First-principles data

- hexagonal AuBaGe in P6̄m2: isotropic Eliashberg theory in PBEsol superconducting temperature by isotropic Eliashberg theory 6.2 K
- rhombohedral double perovskite BiBa₂SbO₆: HSE06 hybrid DFT net magnetic moment 0.00 μB per atom
- orthorhombic YSiH in Cmcm: r2SCAN meta-GGA resistivity at 300 K 18.4 μΩ cm
- trigonal ReTi₂ in P3̄m1: anisotropic Eliashberg theory in PBEsol superconducting temperature by anisotropic Eliashberg theory 0.6 K
- Y2P in R-3m: linear response in r2SCAN electron-phonon coupling λ 0.34
- orthorhombic Au₂Pd in Immm: isotropic Eliashberg theory in PBEsol superconducting temperature by isotropic Eliashberg theory 0.0 K
- Ba2PtBi2 in Immm: DFT (PBEsol) formation energy -0.79 eV per atom
- AlB2-type magnesium diboride in P6/mmm: r2SCAN, from the optical spectrum plasma energy of the free electrons 7.10 eV [measured: plasma energy = 6.3 eV (roughly, along c, from the spectral weight below 1.7 eV, at room temperature, by ellipsometry and reflectivity, on a single crystal)]
- Lu2PBr2 in P-3m1: r2SCAN meta-GGA resistivity at 300 K of a square wire 8 nm wide in r2SCAN 34.8 μΩ cm
- Ra2CuSe in P3m1: r2SCAN meta-GGA theoretical band gap 0.00 eV
- ErInTe2 in R-3m: r2SCAN meta-GGA density 6.65 g/cm³, energy above competing phases 25 meV/atom
- tetragonal VLiNa₂O₄ in I4̄: r2SCAN meta-GGA volume 12.9 Å³ per atom
- tetragonal BePbGeO₄ in I4̄: DFT (PBEsol) net magnetic moment 0.00 μB per atom
- monoclinic Lu₃NaRb₂F₁₂ in P2₁/m: r2SCAN, of the electrons alone, at long wavelengths refractive index 1.418, birefringence 0.010
- tetragonal Zr₂MgSc in P4/mmm: r2SCAN meta-GGA volume 23.0 Å³ per atom
- rhombohedral TiScN₂ in R3̄m: isotropic Eliashberg theory in PBEsol superconducting temperature by isotropic Eliashberg theory 1.2 K
- trigonal CdBaLi₂P₂ in P3m1: r2SCAN meta-GGA theoretical band gap 1.21 eV
- Cs2PdSb2 in Cmcm, start: r²SCAN: GW (G₀W₀@r2SCAN) theoretical band gap 1.49 eV
- double perovskite DyBa₂SbO₆: DFT (PBEsol) density 7.33 g/cm³ [measured: density = 7.259 g/cm³ (cubic)]
- trigonal MgBi₂Tl₂Te₅ in P3m1, gap: own, wavelength: 589, thickness: 500: r2SCAN with independent particles and r2SCAN's gap, where absorption reaches 1 per μm photon energy at which absorption reaches 1 per μm 1.22 eV
- CuZnSn3P5 in P1: r2SCAN+rVV10 density 4.74 g/cm³, energy above competing phases 9 meV/atom, cohesive energy 3.56 eV/atom
- cubic BiPtSb in P2₁3: r2SCAN, from the optical spectrum plasma energy of the free electrons 2.27 eV
- Ac3Cu2Ge4 in C2/m, (001) surface: r2SCAN meta-GGA surface energy 0.97 J/m²
- AgCrTiS4 in P2/m: HSE06 hybrid DFT theoretical band gap 0.65 eV
- orthorhombic InMgCl₃ in Pnma: r2SCAN+rVV10 density 3.37 g/cm³, energy above competing phases -2 meV/atom, cohesive energy 3.42 eV/atom
- cubic AlTlCs₂F₆ in Fm3̄m: r2SCAN meta-GGA theoretical band gap 6.09 eV
- cubic Ga₂ZrLi in Fm3̄m: DFT (PBEsol) net magnetic moment 0.00 μB per atom
- hexagonal Al₃Zn₃Pt₄Ca₂ in P6/mmm: r2SCAN+rVV10 volume 17.4 Å³ per atom
- rhombohedral AlMn₃Lu₂ in R3̄m: r2SCAN meta-GGA net magnetic moment 0.00 μB per atom
- Ca in P63/mmc: anisotropic Eliashberg theory in PBEsol superconducting temperature by anisotropic Eliashberg theory 0.0 K
- rhombohedral Li₅GeSi in R3m: anisotropic Eliashberg theory in PBEsol superconducting temperature by anisotropic Eliashberg theory 0.0 K
- hexagonal Mo₂LiB₆ in P6/mmm: time-dependent r2SCAN main peak of electron energy loss by TDDFT 24.4 eV